| Crystal | Symmetry | System | Theory | Remark | Mean atomic volume [Å³/atom] | experimental value |
|---|---|---|---|---|---|---|
| MoFeP | Pnma | +1% uniaxial strain along [001] | PET-OMAD-S (machine-learned potential) | - | 11.8 | - |
| PdPtNi2Si4 | Pm | +1.5% uniaxial strain along [010] | GGA-PBEsol | - | 13.4 | - |
| TiGeO4 | Pnc2 | - | MACE-MPA-0 (machine-learned potential) | - | 10.0 | - |
| WSi2 | Fm-3m | - | GGA-PBE | - | 17.0 | WSi2 (I4/mmm): volume = 13.48 Å³/atom (diffraction) |
| R8 Si | - | -0.5% biaxial strain in the (0001) plane | spline MEAM (force field) | doubtful: this method may have relaxed the cell to another structure than the given one | 17.1 | unstrained Si (Fd-3m): volume = 20.02 Å³/atom (diffraction) |
| BaSrNb2O6 | P4/mmm | - | GGA-PBEsol | - | 13.3 | - |
| Pb3F5I | Cmc21 | - | GGA-PBEsol | - | 19.7 | - |
| NiO | P4/nmm | - | rev-vdW-DF2 | - | 10.4 | NiO (Fm-3m): volume = 9.11 Å³/atom (diffraction) |
| paraelectric hexagonal YMnO3 | P63/mmc | +1% biaxial strain in the (10-10) plane | GGA-PBE | - | 12.9 | unstrained YMnO3 (P63cm): volume = 12.52 Å³/atom (200 K, diffraction) |
| Cd6S3Se2Te | P3m1 | - | rev-vdW-DF2 | - | 28.7 | - |
| V2CrO6 | I-42m | - | MACE-MPA-0 (machine-learned potential) | - | 10.7 | - |
| Na2CoNiO4 | P-3m1 | - | SevenNet-0 (machine-learned potential) | - | 10.5 | - |
| SnGePb3 | Cm | - | GGA-PBEsol | - | 36.1 | - |
| In4Br7 | R-3m | - | r²SCAN | - | 36.2 | volume = 35.09 Å³/atom (diffraction) |
| ScLuO3 | P3m1 | +0.8% biaxial strain in the (0001) plane | LDA | - | 11.4 | - |
| HfVO4 | P-4m2 | - | PET-OMat-S (machine-learned potential) | - | 10.5 | - |